Relaxed structures from a DFT study of Co on Ga's site in GaN (P63mc)

They can include metastable forms and reference structures, such as a clean host or a free molecule. Learned potentials proposed many of the starting structures, and made any amorphous part.

A periodic cell (CoGa35N36, charge +2), relaxed in HSE06 with forces of up to 0.12 eV/Å left:
72
Lattice="9.5516 0 0 4.7758 8.2719 0 0 0 10.3689" pbc="T T T"
Ga 3.211 1.883 0.027
Ga 6.351 1.881 0.026
Ga 4.786 4.601 0.009
Ga 7.927 4.6 0.02
Ga 11.196 4.593 0.023
Ga 6.357 7.319 0.024
Ga 12.763 7.314 0.026
Ga 9.556 7.354 0.018
N 9.556 1.831 1.787
N 3.193 1.842 1.954
N 6.365 1.843 1.954
N 4.78 4.595 1.958
N 7.957 4.596 1.95
N 11.155 4.594 1.951
N 6.371 7.343 1.953
N 12.74 7.342 1.954
N 9.556 7.351 1.962
Ga 1.634 0.895 2.57
Ga 4.78 0.911 2.608
Ga 7.924 0.894 2.572
Ga 3.195 3.679 2.613
Ga 6.366 3.68 2.611
Ga 9.555 3.718 2.57
Ga 4.781 6.425 2.612
Ga 7.969 6.434 2.606
Ga 11.141 6.433 2.607
N 1.593 0.925 4.511
N 7.973 0.925 4.513
N 9.559 3.671 4.512
N 4.783 0.923 4.554
N 3.192 3.679 4.556
N 6.377 3.679 4.556
N 4.785 6.438 4.557
N 7.967 6.436 4.554
N 11.153 6.435 4.554
Ga 9.558 1.84 5.146
Ga 3.19 1.842 5.179
Ga 6.375 1.843 5.179
Ga 4.784 4.599 5.189
Ga 7.967 4.597 5.18
Ga 11.152 4.596 5.179
Ga 6.375 7.356 5.18
Ga 9.559 7.355 5.188
Ga 12.744 7.354 5.179
N 3.177 1.833 7.149
N 9.552 1.835 7.101
N 4.78 4.595 7.142
N 11.138 4.588 7.149
N 9.554 7.351 7.143
N 12.738 7.359 7.149
N 6.378 1.833 7.15
N 7.972 4.589 7.153
N 6.371 7.363 7.153
Ga 1.577 0.932 7.73
Ga 7.977 0.926 7.726
Ga 9.556 3.653 7.729
Ga 4.778 0.913 7.763
Ga 3.191 3.678 7.766
Ga 6.368 3.678 7.767
Ga 4.779 6.43 7.768
Ga 7.968 6.436 7.769
Ga 11.141 6.434 7.764
N 4.78 0.921 9.732
N 3.199 3.683 9.724
N 6.374 3.681 9.725
N 4.784 6.436 9.727
N 7.968 6.437 9.732
N 11.148 6.434 9.732
N 1.486 1 9.778
N 8.072 0.986 9.776
N 9.566 3.542 9.769
Co 9.549 1.836 10.355

A periodic cell (CoGa35N36, charge +1, net moment 1 μB), relaxed in HSE06:
72
Lattice="9.5516 0 0 4.7758 8.2719 0 0 0 10.3689" pbc="T T T"
Ga 3.19 1.845 0.008
Ga 6.381 1.87 0.015
Ga 4.773 4.587 0.004
Ga 7.939 4.614 0.018
Ga 11.162 4.599 0.021
Ga 6.374 7.32 0.004
Ga 12.771 7.334 0.012
Ga 9.561 7.355 0.011
N 9.552 1.866 1.838
N 3.19 1.84 1.949
N 6.368 7.344 1.949
N 6.367 1.846 1.953
N 4.772 4.592 1.955
N 7.947 4.608 1.96
N 11.151 4.604 1.958
N 9.556 7.356 1.96
N 12.743 7.352 1.952
Ga 1.609 0.907 2.555
Ga 4.779 0.919 2.599
Ga 7.947 0.915 2.565
Ga 3.186 3.677 2.604
Ga 6.363 3.683 2.606
Ga 9.546 3.71 2.57
Ga 4.779 6.427 2.6
Ga 7.964 6.441 2.604
Ga 11.147 6.441 2.602
N 1.589 0.925 4.51
N 7.977 0.928 4.517
N 9.557 3.676 4.523
N 4.782 6.434 4.549
N 4.785 0.925 4.551
N 3.186 3.678 4.554
N 6.375 3.68 4.555
N 7.969 6.439 4.552
N 11.153 6.438 4.554
Ga 3.186 1.838 5.177
Ga 6.38 1.841 5.181
Ga 9.561 1.845 5.168
Ga 4.779 4.596 5.188
Ga 7.967 4.599 5.184
Ga 11.146 4.597 5.185
Ga 6.372 7.356 5.174
Ga 9.56 7.358 5.19
Ga 12.747 7.359 5.178
N 3.181 1.827 7.142
N 6.381 1.831 7.148
N 9.563 1.837 7.123
N 4.773 4.586 7.14
N 7.966 4.588 7.147
N 6.37 7.345 7.133
N 9.556 7.351 7.143
N 12.741 7.355 7.142
N 11.134 4.588 7.152
Ga 7.983 0.921 7.749
Ga 1.591 0.905 7.76
Ga 4.782 0.914 7.771
Ga 3.182 3.669 7.774
Ga 6.367 3.676 7.774
Ga 9.548 3.662 7.776
Ga 4.78 6.423 7.77
Ga 7.966 6.432 7.773
Ga 11.146 6.433 7.772
N 1.548 0.897 9.75
N 4.797 0.923 9.733
N 3.178 3.669 9.73
N 6.371 3.684 9.729
N 4.787 6.42 9.726
N 7.977 6.437 9.728
N 11.158 6.442 9.733
N 8.048 0.956 9.76
N 9.525 3.641 9.786
Co 9.587 1.852 10.333

A periodic cell (CoGa35N36, charge +1, net moment 3 μB), relaxed in HSE06 with forces of up to 0.16 eV/Å left:
72
Lattice="9.5516 0 0 4.7758 8.2719 0 0 0 10.3689" pbc="T T T"
Co 9.564 1.845 0.004
Ga 3.192 1.857 0.019
Ga 6.372 1.874 0.013
Ga 4.783 4.598 0.005
Ga 7.958 4.608 0.007
Ga 11.163 4.593 0.016
Ga 6.378 7.34 0.008
Ga 12.767 7.333 0.012
Ga 9.561 7.355 0.01
N 9.562 1.841 1.912
N 7.959 4.598 1.949
N 6.373 7.346 1.95
N 3.187 1.836 1.957
N 6.373 1.84 1.952
N 4.777 4.593 1.953
N 11.147 4.595 1.955
N 9.558 7.353 1.956
N 12.742 7.351 1.951
Ga 1.598 0.906 2.588
Ga 4.779 0.916 2.601
Ga 7.947 0.907 2.596
Ga 3.187 3.676 2.603
Ga 6.369 3.68 2.6
Ga 9.547 3.685 2.586
Ga 4.782 6.429 2.6
Ga 7.966 6.434 2.598
Ga 11.144 6.433 2.6
N 1.6 0.921 4.537
N 7.968 0.922 4.54
N 6.375 3.68 4.548
N 9.558 3.68 4.536
N 4.784 6.435 4.548
N 7.97 6.438 4.546
N 11.153 6.437 4.549
N 4.785 0.923 4.55
N 3.189 3.677 4.551
Ga 3.19 1.84 5.182
Ga 6.374 1.845 5.183
Ga 9.561 1.842 5.165
Ga 4.781 4.596 5.184
Ga 7.966 4.6 5.179
Ga 11.149 4.597 5.181
Ga 6.376 7.353 5.179
Ga 9.56 7.356 5.185
Ga 12.746 7.352 5.181
N 3.183 1.833 7.144
N 6.371 1.836 7.145
N 9.554 1.837 7.122
N 4.773 4.591 7.138
N 7.96 4.594 7.136
N 11.142 4.592 7.142
N 6.37 7.348 7.136
N 9.555 7.352 7.14
N 12.738 7.351 7.143
Ga 7.968 0.919 7.743
Ga 1.587 0.912 7.751
Ga 4.777 0.915 7.768
Ga 3.184 3.674 7.772
Ga 6.368 3.68 7.768
Ga 9.547 3.672 7.753
Ga 4.781 6.427 7.768
Ga 7.965 6.433 7.768
Ga 11.143 6.431 7.768
N 1.561 0.932 9.727
N 4.788 0.923 9.732
N 8.006 0.941 9.735
N 9.551 3.642 9.726
N 3.188 3.677 9.73
N 6.377 3.687 9.726
N 4.791 6.433 9.726
N 7.974 6.441 9.726
N 11.155 6.44 9.731

A periodic cell (CoGa35N36, charge +2), relaxed in DD-RSH-CAM with forces of up to 0.21 eV/Å left:
72
Lattice="9.5516 0 0 4.7758 8.2719 0 0 0 10.3689" pbc="T T T"
Ga 3.194 1.888 0.032
Ga 6.336 1.887 0.033
Ga 4.772 4.604 0.014
Ga 7.915 4.606 0.025
Ga 11.18 4.596 0.03
Ga 6.344 7.325 0.027
Ga 12.75 7.317 0.032
Ga 9.543 7.357 0.026
N 9.539 1.84 1.777
N 3.176 1.848 1.96
N 6.352 1.849 1.96
N 4.764 4.6 1.962
N 7.942 4.6 1.955
N 11.139 4.598 1.958
N 6.355 7.349 1.956
N 12.727 7.348 1.96
N 9.541 7.356 1.969
Ga 1.615 0.901 2.572
Ga 4.764 0.918 2.613
Ga 7.91 0.9 2.579
Ga 3.18 3.685 2.618
Ga 6.35 3.686 2.617
Ga 9.539 3.72 2.575
Ga 4.766 6.43 2.618
Ga 7.953 6.439 2.611
Ga 11.127 6.438 2.613
N 1.577 0.93 4.515
N 7.958 0.93 4.52
N 9.544 3.675 4.518
N 4.769 0.928 4.56
N 3.176 3.684 4.562
N 6.363 3.684 4.563
N 4.77 6.443 4.563
N 7.952 6.441 4.559
N 11.138 6.44 4.561
Ga 3.174 1.846 5.184
Ga 6.361 1.848 5.186
Ga 9.544 1.845 5.154
Ga 4.769 4.603 5.194
Ga 7.953 4.602 5.186
Ga 11.136 4.6 5.185
Ga 6.36 7.361 5.185
Ga 9.544 7.36 5.195
Ga 12.73 7.359 5.186
N 9.538 1.837 7.109
N 4.766 4.598 7.147
N 3.163 1.837 7.156
N 6.364 1.837 7.159
N 7.959 4.593 7.159
N 11.124 4.591 7.157
N 6.357 7.365 7.158
N 9.541 7.355 7.15
N 12.725 7.362 7.157
Ga 1.564 0.933 7.734
Ga 7.963 0.929 7.732
Ga 9.542 3.656 7.736
Ga 4.764 0.917 7.769
Ga 3.177 3.682 7.771
Ga 6.355 3.683 7.773
Ga 4.766 6.432 7.772
Ga 7.954 6.439 7.773
Ga 11.128 6.437 7.77
N 4.766 0.924 9.738
N 3.183 3.687 9.73
N 6.362 3.686 9.731
N 4.771 6.44 9.732
N 7.955 6.443 9.737
N 11.135 6.438 9.738
N 1.462 1.006 9.782
N 8.065 0.993 9.785
N 9.55 3.534 9.78
Co 9.537 1.838 10.358

A periodic cell (CoGa35N36, charge +2, net moment 4 μB), relaxed in DD-RSH-CAM with forces of up to 0.27 eV/Å left:
72
Lattice="9.5516 0 0 4.7758 8.2719 0 0 0 10.3689" pbc="T T T"
Co 9.548 1.847 0.007
Ga 3.189 1.866 0.017
Ga 6.343 1.871 0.02
Ga 4.772 4.606 0.008
Ga 7.935 4.61 0.01
Ga 11.159 4.603 0.015
Ga 6.359 7.34 0.01
Ga 12.74 7.331 0.018
Ga 9.544 7.359 0.009
N 9.534 1.837 1.903
N 3.171 1.842 1.96
N 6.351 1.841 1.962
N 4.763 4.597 1.962
N 7.945 4.597 1.957
N 11.132 4.596 1.959
N 6.355 7.353 1.956
N 9.539 7.355 1.96
N 12.722 7.351 1.961
Ga 1.594 0.91 2.587
Ga 4.759 0.918 2.599
Ga 7.926 0.909 2.591
Ga 3.173 3.678 2.599
Ga 6.351 3.679 2.598
Ga 9.537 3.695 2.587
Ga 4.763 6.431 2.596
Ga 7.948 6.435 2.593
Ga 11.126 6.433 2.596
N 1.582 0.93 4.538
N 7.956 0.928 4.541
N 9.546 3.679 4.538
N 4.769 6.441 4.549
N 7.952 6.44 4.548
N 4.769 0.929 4.552
N 3.179 3.684 4.552
N 6.362 3.683 4.551
N 11.138 6.439 4.55
Ga 3.182 1.85 5.194
Ga 6.366 1.849 5.194
Ga 9.548 1.848 5.184
Ga 4.776 4.608 5.198
Ga 7.959 4.606 5.193
Ga 11.142 4.607 5.194
Ga 6.366 7.367 5.191
Ga 9.552 7.366 5.193
Ga 12.734 7.366 5.192
N 3.17 1.84 7.147
N 6.358 1.84 7.148
N 9.54 1.84 7.135
N 4.765 4.599 7.143
N 7.953 4.597 7.145
N 11.13 4.596 7.146
N 6.358 7.36 7.143
N 9.541 7.357 7.14
N 12.723 7.358 7.146
Ga 1.575 0.923 7.762
Ga 4.76 0.919 7.78
Ga 7.95 0.923 7.755
Ga 3.171 3.678 7.783
Ga 6.353 3.679 7.781
Ga 9.539 3.671 7.764
Ga 4.763 6.433 7.78
Ga 7.948 6.435 7.78
Ga 11.127 6.434 7.78
N 1.552 0.948 9.748
N 4.77 0.926 9.736
N 7.975 0.94 9.749
N 9.546 3.643 9.747
N 3.181 3.686 9.734
N 6.36 3.687 9.732
N 4.772 6.44 9.73
N 7.955 6.441 9.731
N 11.136 6.441 9.734

A periodic cell (CoGa35N36, charge +1, net moment 5 μB), relaxed in DD-RSH-CAM with forces of up to 0.18 eV/Å left:
72
Lattice="9.5516 0 0 4.7758 8.2719 0 0 0 10.3689" pbc="T T T"
Co 9.57 1.848 0.003
Ga 3.201 1.862 0.011
Ga 6.359 1.867 0.017
Ga 4.785 4.6 0.003
Ga 7.95 4.606 0.007
Ga 11.172 4.597 0.01
Ga 6.374 7.335 0.008
Ga 12.755 7.328 0.015
Ga 9.558 7.354 0.008
N 9.549 1.834 1.891
N 3.187 1.838 1.953
N 6.368 1.839 1.957
N 4.778 4.594 1.954
N 7.96 4.595 1.951
N 11.147 4.593 1.952
N 6.371 7.348 1.951
N 12.739 7.348 1.956
N 9.555 7.352 1.958
Ga 1.611 0.906 2.585
Ga 4.777 0.916 2.601
Ga 7.941 0.906 2.593
Ga 3.189 3.677 2.599
Ga 6.368 3.679 2.601
Ga 9.553 3.695 2.585
Ga 4.78 6.429 2.6
Ga 7.965 6.433 2.598
Ga 11.143 6.432 2.6
N 1.597 0.923 4.532
N 7.968 0.922 4.538
N 3.192 3.679 4.549
N 9.559 3.676 4.533
N 4.784 6.437 4.55
N 7.968 6.437 4.548
N 4.784 0.922 4.551
N 6.376 3.679 4.55
N 11.152 6.436 4.55
Ga 3.191 1.842 5.179
Ga 6.374 1.843 5.183
Ga 9.559 1.84 5.166
Ga 4.783 4.598 5.184
Ga 7.966 4.598 5.18
Ga 11.152 4.597 5.179
Ga 6.375 7.354 5.179
Ga 9.559 7.355 5.186
Ga 12.744 7.353 5.183
N 3.184 1.836 7.14
N 6.372 1.836 7.145
N 9.555 1.836 7.126
N 4.778 4.593 7.138
N 7.965 4.593 7.141
N 11.144 4.591 7.141
N 6.371 7.352 7.14
N 9.555 7.351 7.141
N 12.738 7.351 7.145
Ga 1.593 0.919 7.745
Ga 7.967 0.919 7.742
Ga 9.554 3.671 7.747
Ga 4.777 0.916 7.769
Ga 3.189 3.676 7.77
Ga 6.369 3.679 7.77
Ga 4.781 6.429 7.77
Ga 7.965 6.433 7.771
Ga 11.144 6.431 7.769
N 1.567 0.942 9.736
N 4.785 0.922 9.732
N 7.989 0.935 9.741
N 9.56 3.638 9.736
N 3.195 3.682 9.727
N 6.378 3.684 9.728
N 4.788 6.437 9.728
N 7.971 6.438 9.729
N 11.152 6.437 9.732

A periodic cell (CoGa35N36, net moment 4 μB), relaxed in DD-RSH-CAM:
72
Lattice="9.5516 0 0 4.7758 8.2719 0 0 0 10.3689" pbc="T T T"
Ga 3.191 1.846 -0.001
Ga 6.372 1.84 0.004
Ga 12.743 7.348 0
N 9.541 1.838 1.946
N 6.368 7.355 1.949
N 3.18 1.837 1.954
N 6.366 1.837 1.957
N 4.779 4.594 1.952
N 7.96 4.597 1.951
N 11.146 4.594 1.952
N 12.736 7.348 1.954
N 9.553 7.351 1.953
Ga 1.584 0.921 2.588
Ga 4.773 0.917 2.591
Ga 7.956 0.915 2.593
Ga 3.186 3.677 2.591
Ga 6.37 3.677 2.593
Ga 9.551 3.676 2.586
Ga 4.778 6.433 2.591
Ga 7.96 6.435 2.589
Ga 11.145 6.431 2.592
N 1.598 0.924 4.547
N 4.784 0.922 4.546
N 7.965 0.921 4.548
N 3.193 3.68 4.544
N 6.377 3.678 4.548
N 9.559 3.681 4.542
N 4.784 6.436 4.545
N 7.968 6.437 4.544
N 11.15 6.437 4.546
Ga 3.191 1.842 5.181
Ga 6.375 1.841 5.187
Ga 9.556 1.843 5.181
Ga 4.784 4.598 5.183
Ga 7.969 4.598 5.183
Ga 11.151 4.598 5.179
Ga 6.375 7.355 5.18
Ga 9.559 7.355 5.183
Ga 12.743 7.354 5.181
N 3.189 1.837 7.135
N 6.372 1.835 7.144
N 9.553 1.836 7.138
N 4.781 4.594 7.138
N 7.963 4.594 7.139
N 11.151 4.594 7.134
N 6.372 7.35 7.134
N 12.74 7.348 7.137
N 9.555 7.351 7.138
Ga 1.598 0.917 7.77
Ga 4.779 0.917 7.777
Ga 7.964 0.912 7.778
Ga 3.19 3.675 7.774
Ga 6.373 3.675 7.776
Ga 9.56 3.677 7.771
Ga 4.781 6.433 7.775
Ga 7.964 6.433 7.776
Ga 11.148 6.432 7.776
N 1.601 0.933 9.718
N 4.782 0.921 9.732
N 7.965 0.911 9.742
N 3.198 3.682 9.73
N 6.386 3.676 9.731
N 9.575 3.677 9.728
N 4.787 6.433 9.731
N 7.968 6.437 9.73
N 11.153 6.434 9.73
Co 9.551 1.84 10.356
Ga 4.792 4.595 10.366
Ga 7.976 4.599 10.366
Ga 11.155 4.598 10.367
Ga 6.375 7.36 10.362
Ga 9.561 7.353 10.366

A periodic cell (CoGa35N36, charge -1, net moment 3 μB), relaxed in DD-RSH-CAM:
72
Lattice="9.5516 0 0 4.7758 8.2719 0 0 0 10.3689" pbc="T T T"
N 3.188 1.836 1.954
N 6.368 1.836 1.955
N 9.554 1.836 2.04
N 4.779 4.594 1.952
N 7.962 4.595 1.955
N 11.147 4.595 1.954
N 12.737 7.35 1.954
N 6.372 7.35 1.955
N 9.554 7.351 1.95
Ga 1.583 0.925 2.592
Ga 4.778 0.919 2.585
Ga 7.974 0.925 2.592
Ga 3.185 3.674 2.585
Ga 6.374 3.673 2.584
Ga 9.555 3.661 2.592
Ga 4.779 6.436 2.584
Ga 7.962 6.432 2.585
Ga 11.148 6.431 2.584
N 4.785 0.92 4.543
N 3.194 3.68 4.542
N 6.376 3.68 4.542
N 4.785 6.436 4.542
N 7.969 6.437 4.543
N 11.15 6.438 4.542
N 1.608 0.919 4.558
N 7.961 0.918 4.557
N 9.561 3.688 4.557
Ga 3.193 1.841 5.183
Ga 6.375 1.841 5.183
Ga 9.559 1.841 5.182
Ga 4.784 4.599 5.182
Ga 7.968 4.599 5.184
Ga 11.152 4.6 5.183
Ga 6.377 7.356 5.184
Ga 9.559 7.355 5.184
Ga 12.742 7.355 5.183
N 3.193 1.841 7.13
N 6.364 1.84 7.13
N 9.554 1.836 7.135
N 4.779 4.594 7.136
N 7.955 4.596 7.131
N 11.154 4.597 7.13
N 6.37 7.343 7.131
N 12.738 7.343 7.13
N 9.554 7.351 7.138
Ga 1.599 0.916 7.787
Ga 4.779 0.92 7.783
Ga 7.958 0.915 7.786
Ga 3.186 3.675 7.779
Ga 6.372 3.674 7.779
Ga 9.555 3.68 7.787
Ga 4.778 6.434 7.779
Ga 7.961 6.431 7.784
Ga 11.149 6.431 7.783
N 1.663 0.885 9.701
N 4.783 0.923 9.732
N 7.905 0.886 9.701
N 3.194 3.681 9.733
N 6.374 3.679 9.732
N 9.559 3.753 9.701
N 4.783 6.436 9.732
N 7.966 6.435 9.732
N 11.152 6.434 9.732
Ga 3.181 1.83 10.359
Ga 6.384 1.829 10.359
Co 9.558 1.84 10.366
Ga 4.784 4.599 10.363
Ga 7.982 4.595 10.359
Ga 11.136 4.594 10.359
Ga 6.38 7.369 10.36
Ga 9.558 7.354 10.357
Ga 12.737 7.369 10.359

A periodic cell (CoGa35N36, charge -2), relaxed in DD-RSH-CAM:
72
Lattice="9.5516 0 0 4.7758 8.2719 0 0 0 10.3689" pbc="T T T"
Co 9.615 1.823 0.178
N 3.196 1.831 1.949
N 6.373 1.831 1.947
N 4.786 4.59 1.941
N 7.968 4.593 1.947
N 11.154 4.595 1.949
N 6.379 7.347 1.947
N 9.56 7.347 1.94
N 12.742 7.346 1.948
N 9.553 1.833 2.199
Ga 1.594 0.918 2.591
Ga 4.786 0.916 2.572
Ga 7.97 0.915 2.596
Ga 3.189 3.669 2.568
Ga 6.383 3.668 2.569
Ga 9.561 3.668 2.59
Ga 4.785 6.435 2.567
Ga 7.967 6.428 2.569
Ga 11.156 6.428 2.571
N 4.792 0.914 4.535
N 3.199 3.676 4.529
N 6.383 3.675 4.53
N 4.79 6.431 4.528
N 7.976 6.432 4.531
N 11.156 6.433 4.534
N 1.628 0.907 4.566
N 7.951 0.904 4.569
N 9.567 3.701 4.563
Ga 3.204 1.837 5.183
Ga 6.377 1.836 5.186
Ga 9.565 1.839 5.152
Ga 4.791 4.594 5.17
Ga 7.974 4.597 5.184
Ga 11.158 4.598 5.185
Ga 6.384 7.348 5.181
Ga 9.565 7.349 5.179
Ga 12.747 7.347 5.186
N 3.205 1.84 7.122
N 6.367 1.837 7.127
N 9.56 1.83 7.104
N 4.787 4.589 7.124
N 7.959 4.593 7.124
N 11.166 4.593 7.125
N 6.377 7.334 7.119
N 9.561 7.346 7.134
N 12.745 7.336 7.126
Ga 1.595 0.917 7.786
Ga 4.785 0.917 7.791
Ga 7.979 0.919 7.798
Ga 3.195 3.671 7.771
Ga 6.38 3.669 7.771
Ga 9.562 3.66 7.791
Ga 4.786 6.43 7.769
Ga 7.965 6.424 7.79
Ga 11.157 6.424 7.791
N 1.701 0.867 9.661
N 4.792 0.925 9.737
N 7.907 0.878 9.679
N 3.206 3.68 9.722
N 6.383 3.675 9.722
N 9.569 3.765 9.669
N 4.79 6.428 9.719
N 7.965 6.426 9.734
N 11.169 6.426 9.736
Ga 3.165 1.823 10.343
Ga 6.419 1.817 10.342
Ga 4.794 4.594 10.348
Ga 8.01 4.569 10.34
Ga 11.126 4.569 10.343
Ga 9.566 7.347 10.338
Ga 6.375 7.39 10.341
Ga 12.755 7.393 10.343

A periodic cell (CoGa35N36, charge -2, net moment 2 μB), relaxed in DD-RSH-CAM:
72
Lattice="9.5516 0 0 4.7758 8.2719 0 0 0 10.3689" pbc="T T T"
N 9.556 7.353 1.948
N 3.19 1.837 1.954
N 6.37 1.836 1.954
N 9.555 1.837 2.039
N 4.78 4.595 1.953
N 7.964 4.596 1.955
N 11.147 4.596 1.955
N 6.373 7.352 1.954
N 12.737 7.352 1.955
Ga 1.584 0.926 2.591
Ga 4.78 0.919 2.586
Ga 7.976 0.926 2.592
Ga 3.185 3.674 2.583
Ga 6.375 3.674 2.584
Ga 9.556 3.66 2.592
Ga 4.78 6.437 2.583
Ga 7.963 6.432 2.584
Ga 11.149 6.432 2.585
N 4.782 0.919 4.544
N 3.192 3.68 4.541
N 6.373 3.679 4.541
N 4.782 6.435 4.54
N 7.968 6.437 4.542
N 11.148 6.437 4.543
N 1.608 0.916 4.556
N 7.957 0.915 4.557
N 9.559 3.688 4.558
Ga 3.192 1.84 5.184
Ga 6.373 1.84 5.183
Ga 9.558 1.839 5.178
Ga 4.783 4.598 5.183
Ga 7.966 4.599 5.184
Ga 11.152 4.599 5.185
Ga 6.375 7.353 5.183
Ga 9.558 7.354 5.186
Ga 12.742 7.353 5.184
N 3.194 1.841 7.131
N 6.365 1.841 7.131
N 9.555 1.837 7.133
N 4.781 4.595 7.138
N 7.958 4.598 7.131
N 11.154 4.597 7.133
N 6.372 7.345 7.131
N 12.739 7.345 7.132
N 9.556 7.352 7.141
Ga 1.6 0.916 7.785
Ga 4.779 0.921 7.785
Ga 7.959 0.916 7.786
Ga 3.187 3.675 7.779
Ga 6.374 3.674 7.779
Ga 9.555 3.679 7.787
Ga 4.78 6.435 7.777
Ga 7.961 6.431 7.785
Ga 11.15 6.431 7.785
N 1.663 0.884 9.698
N 4.781 0.925 9.736
N 7.902 0.885 9.699
N 3.192 3.68 9.733
N 6.374 3.678 9.733
N 9.557 3.754 9.699
N 4.781 6.435 9.731
N 7.962 6.435 9.734
N 11.155 6.433 9.736
Ga 3.178 1.829 10.359
Ga 6.385 1.827 10.359
Co 9.56 1.839 10.365
Ga 4.784 4.598 10.364
Ga 7.982 4.595 10.359
Ga 11.133 4.593 10.36
Ga 6.379 7.37 10.359
Ga 9.558 7.353 10.355
Ga 12.737 7.371 10.359

A periodic cell (CoGa35N36, charge +2, net moment 2 μB), relaxed in DD-RSH-CAM with forces of up to 0.14 eV/Å left:
72
Lattice="9.5516 0 0 4.7758 8.2719 0 0 0 10.3689" pbc="T T T"
Co 9.575 1.845 0.014
Ga 3.201 1.861 0.009
Ga 6.368 1.873 0.019
Ga 4.791 4.601 0.002
Ga 7.97 4.605 0.002
Ga 11.167 4.597 0.009
Ga 6.38 7.347 0
Ga 12.76 7.328 0.016
Ga 9.563 7.353 0.008
N 9.539 1.836 1.938
N 6.369 7.351 1.949
N 3.181 1.838 1.951
N 6.362 1.842 1.957
N 4.777 4.593 1.953
N 7.959 4.598 1.952
N 11.145 4.592 1.955
N 12.739 7.346 1.957
N 9.555 7.352 1.957
Ga 1.6 0.906 2.59
Ga 4.774 0.913 2.599
Ga 7.942 0.906 2.597
Ga 3.188 3.677 2.597
Ga 6.368 3.681 2.599
Ga 9.546 3.683 2.591
Ga 4.781 6.428 2.597
Ga 7.963 6.434 2.594
Ga 11.142 6.43 2.597
N 1.593 0.923 4.542
N 7.965 0.922 4.546
N 3.189 3.68 4.548
N 9.557 3.677 4.545
N 4.783 6.437 4.548
N 7.966 6.437 4.548
N 4.781 0.923 4.55
N 6.376 3.681 4.55
N 11.15 6.435 4.55
Ga 3.188 1.84 5.175
Ga 6.372 1.842 5.178
Ga 9.556 1.837 5.172
Ga 4.781 4.596 5.18
Ga 7.965 4.597 5.179
Ga 11.149 4.593 5.177
Ga 6.373 7.35 5.177
Ga 12.742 7.348 5.177
Ga 9.557 7.353 5.18
N 3.186 1.837 7.137
N 6.372 1.838 7.143
N 9.553 1.836 7.136
N 4.779 4.594 7.139
N 7.963 4.595 7.142
N 11.146 4.593 7.142
N 6.372 7.35 7.136
N 9.556 7.352 7.139
N 12.74 7.351 7.14
Ga 7.965 0.915 7.746
Ga 1.598 0.913 7.751
Ga 4.781 0.916 7.761
Ga 3.19 3.675 7.767
Ga 6.371 3.678 7.768
Ga 9.553 3.674 7.756
Ga 4.782 6.431 7.766
Ga 7.966 6.434 7.767
Ga 11.145 6.433 7.764
N 1.587 0.935 9.717
N 4.789 0.92 9.727
N 7.967 0.918 9.742
N 3.196 3.683 9.729
N 6.382 3.686 9.729
N 9.57 3.666 9.727
N 4.79 6.437 9.728
N 7.974 6.441 9.728
N 11.154 6.442 9.728

A periodic cell (CoGa35N36, charge +1, net moment 1 μB), relaxed in DD-RSH-CAM with forces of up to 0.22 eV/Å left:
72
Lattice="9.5516 0 0 4.7758 8.2719 0 0 0 10.3689" pbc="T T T"
Ga 6.355 1.881 0.02
Ga 7.953 4.617 0.007
Ga 11.161 4.597 0.013
Ga 12.764 7.314 0.017
Ga 9.559 7.353 0.004
N 3.193 1.84 1.947
N 6.372 7.344 1.949
N 6.363 1.846 1.958
N 9.55 1.852 2.003
N 4.775 4.594 1.95
N 7.953 4.604 1.959
N 11.151 4.6 1.958
N 12.742 7.348 1.956
N 9.557 7.355 1.956
Ga 1.64 0.891 2.579
Ga 4.777 0.917 2.598
Ga 7.921 0.9 2.59
Ga 3.19 3.677 2.597
Ga 6.364 3.687 2.601
Ga 9.548 3.728 2.596
Ga 4.784 6.427 2.596
Ga 7.966 6.439 2.597
Ga 11.145 6.436 2.599
N 1.592 0.925 4.529
N 4.783 0.924 4.549
N 7.972 0.927 4.539
N 3.188 3.679 4.549
N 9.557 3.678 4.545
N 4.783 6.436 4.545
N 7.969 6.439 4.548
N 11.152 6.437 4.55
N 6.374 3.681 4.55
Ga 3.19 1.843 5.178
Ga 6.371 1.847 5.178
Ga 9.562 1.843 5.18
Ga 4.78 4.598 5.182
Ga 7.961 4.602 5.184
Ga 11.152 4.599 5.185
Ga 6.373 7.35 5.176
Ga 9.559 7.357 5.185
Ga 12.745 7.35 5.175
N 3.186 1.834 7.134
N 6.37 1.838 7.137
N 9.561 1.835 7.144
N 4.773 4.59 7.136
N 7.96 4.593 7.14
N 11.141 4.59 7.146
N 6.37 7.343 7.127
N 12.739 7.348 7.134
N 9.556 7.351 7.14
Ga 7.965 0.917 7.722
Ga 1.606 0.901 7.766
Ga 4.779 0.916 7.766
Ga 3.185 3.671 7.772
Ga 6.367 3.679 7.771
Ga 9.546 3.676 7.767
Ga 4.782 6.427 7.766
Ga 7.965 6.433 7.771
Ga 11.145 6.432 7.767
N 1.631 0.876 9.721
N 4.802 0.919 9.727
N 7.921 0.897 9.714
N 3.184 3.673 9.73
N 6.373 3.688 9.73
N 9.539 3.716 9.745
N 4.79 6.43 9.725
N 7.979 6.435 9.725
N 11.156 6.442 9.728
Co 9.597 1.845 10.335
Ga 3.194 1.839 10.366
Ga 4.777 4.596 10.367
Ga 6.389 7.335 10.363
